HfSnSi2O8 (space group Cm) / DFT-r2SCAN / computed energy gap 3.83 eV
K2ReCl6 (space group Fm-3m), on the lattice of K2ReBr6 / DFT-PBE (remark: doubtful) / computed energy gap 1.23 eV
WMoS2Se2 (space group P-6m2), +3.6% biaxial strain in the (0001) plane, other dimensions held / rev-vdW-DF2 / computed energy gap 0.00 eV [lab value: WMoS2Se2 (alloy, P63/mmc): optical gap = 1.74 eV (nanostructure, UV-Vis absorbance)]
Ruddlesden-Popper Sr2SnO4 (space group I4/mmm), -2.4% biaxial strain in the (100) plane / SevenNet-0 (machine-learned potential) / strain energy 14.54 meV per atom / average in-plane normal stress (+ tensile, − compressive) -6.541 GPa
InTe, freestanding sheet / DFT-PBE / lowest zone-center optical phonon frequency (negative if imaginary) 28.92 cm^-1
AlLaO3 (space group Imma), +1.2% (001) biaxial strain / DFT-r2SCAN / strain energy 4.051 meV per atom / average in-plane normal stress (+ tensile, − compressive) 5.167 GPa
Si2N2O (space group Cmc21), -2% uniaxial strain along [100] / HSE06@PBE / computed energy gap 6.54 eV
Sb2GaP2As (space group P3m1) / WC / heat of formation 0.11 eV per atom
Sn2Ba3As4 (space group P2_1/c), uniaxial [001] strain of +3.6% / PET-MAD-S 1.6+D3(BJ) (machine-learned potential) / average volume per atom 33.2 Å3/atom [lab value: unstrained Sn2Ba3As4 (P21/c): volume = 32.65 Å³/atom (diffraction)]
α-Si3N4 (space group P31c), +0.5% (0001) biaxial strain / DFT-PBE / electron effective mass 0.72 mₑ [lab value: Si3N4 (amorphous): electron mass = 0.5 m_e (film, approximate value)]
SnGeO4 (space group P2_1/c), +0.75% (100) biaxial strain / PET-OMat-S (machine-learned potential) / average volume per atom 11.2 Å3/atom
ZnCd3Se2Te2 (space group P3m1), uniaxial [0001] strain of -1.5% / Stillinger-Weber (force field) / strain energy 1.315 meV per atom / uniaxial tensile stress (negative in compression) -0.921 GPa
Al8P2As3Sb3 (space group P3m1) / DFT-r2SCAN / a-axis length 4.098 Å / unit cell dimension c 27.07 Å / mass per unit volume 3.660 g/cc / average nearest-neighbour interatomic distance 2.480 Å / shortest Al–X distance (X in the first shell) 2.378 Å / longest Al–X distance (X = first-shell neighbor) 2.669 Å
Zn4MgS5 (space group R3m), (0001) plane strained biaxially by +3%, remaining dimensions unchanged / DFT-PBE / harmonic mean of the directional hole effective masses 0.471 mₑ / strain energy 17.09 meV per atom / average in-plane normal stress (+ tensile, − compressive) 4.117 GPa
Ta5VN6 (space group P-6), +0.5% uniaxial strain along [1-100] / PET-MAD-S 1.6 (machine-learned potential) / average volume per atom 11.2 Å3/atom
Bi2Se3O10 (space group C2/c), -3.6% biaxial strain in the (001) plane, other dimensions held / DFT-PBE / strain energy 9.704 meV per atom / average in-plane normal stress (+ tensile, − compressive) -2.636 GPa
ZnSiN2 (space group R3m), +1% biaxial strain in the (0001) plane / PBE0@PBE / computed energy gap 2.65 eV
MnO2 (space group Pa-3), spins ferromagnetic / DFT-PBEsol / net spin moment 1.00 μB/atom
PbGe3Si2N8 (space group C2) / PET-MAD-S 1.6 (machine-learned potential) / heat of formation -0.22 eV per atom
WS2, freestanding sheet, biaxial in-plane strain ε = -0.5% / DFT-PBEsol (remark: doubtful) / electron effective mass 0.67 mₑ
In2NiS4 thiospinel / DFT-PBEsol (remark: not the ground state) / electronic density of states near the Fermi level (within about 0.4 eV) 0.648 states/eV per atom / spin polarisation near the Fermi level -29.51 % / max. atomic spin moment m_s 0.814 μB
Ag4Ni3 (space group I4/mmm), keeping the Ni3Cu4 lattice / SCAN / electronic density of states near the Fermi level (within about 0.2 eV) 0.636 states/eV per atom / spin polarisation near the Fermi level -44.44 % / max. atomic spin moment m_s 0.483 μB
Zr2ScKO6 (space group Pmm2), 3 GPa / DFT-PBEsol / electron effective mass 0.71 mₑ
GaInS2 (space group P-6m2) / DFT-HSE06 / computed energy gap 1.95 eV